Compound	Space group	Case	Functional	Remark	Result	experimental value
Pd7Au6Sn3	P4/mmm	neutral C interstitial, 32-atom cell	r2SCAN+SOC	-	density of states within about 0.4 eV of the Fermi level 0.347 states/eV per atom	-
Pd2Zn3	R-3m	Hg-on-Zn substitution (next to 6 Pd and 8 Zn), site fraction 1/21	DFT-r2SCAN	doubtful	density of states within about 0.4 eV of the Fermi level 0.214 states/eV per atom	-
InO6SbSr2	P21/c	S-on-O substitution (site 3 of 3), site fraction 1/24	DFT (LDA)	-	theoretical widest gap near the Fermi level 1.605 eV; theoretical gap between filled and empty levels 1.605 eV	undoped InO6SbSr2 (P21/c): band gap 4.2 eV (powder, diffuse reflectance)
Ta2InSe2S2	Imm2	(100) surface, 5.1 Å film	TM	doubtful: it includes the strain energy of another functional's geometry	surface energy 1.04 J/m²	-
ordered Hf0.4Zr0.6N	I4/mmm	neutral vacancy on the Hf sublattice, calculated in a cell of 50 atoms	DFT-HSE06	-	density of states within about 0.4 eV of the Fermi level 0.223 states/eV per atom	-
ordered Hg0.75Zn0.25Se	I-42m	-	DFT-HSE06	-	theoretical widest gap near the Fermi level 0.363 eV; theoretical gap between filled and empty levels 0.363 eV	-
CuP2U	I4/mmm	As-on-P substitution (4-fold site), dopant: As, 25%	HSEsol	-	density of states within about 0.4 eV of the Fermi level 0.302 states/eV per atom; spin polarisation near the Fermi level 42.40 %; net spin moment of the cell 4.29 μB; largest spin moment on one atom 1.923 μB	-
AuNi2Pt3	P4/mmm	-	DFT-PBEsol	-	elastic constant C13 201.0 GPa; elastic constant C33 280.5 GPa; elastic constant C44 81.33 GPa; largest spin moment on one atom 0.668 μB; Poisson's ratio (Hill average) 0.361; longitudinal speed of sound in a polycrystal 4.332 km/s	-
half-Heusler AsHfRh	-	-	LAK	-	volume 18.9 Å³ per atom	-
Ca4Ir	Pm-3m	Au-on-Ir substitution, site fraction 1/8	DFT-HSE06	-	density of states within about 0.4 eV of the Fermi level 0.516 states/eV per atom	-
Hf2ZrN	Cmmm	(100) surface, 9.6 Å film	DFT-HSE06	-	density of states within about 0.2 eV of the Fermi level 0.434 states/eV per atom	-
ordered Hf0.8Zr0.2Fe	P4/mmm	-	MACE-MPA-0 (machine-learned potential)	-	elastic constant C44 67.80 GPa; Poisson's ratio (Hill average) 0.271; longitudinal speed of sound in a polycrystal 4.639 km/s; transverse speed of sound in a polycrystal 2.601 km/s; elastic Debye temperature 345.6 K	-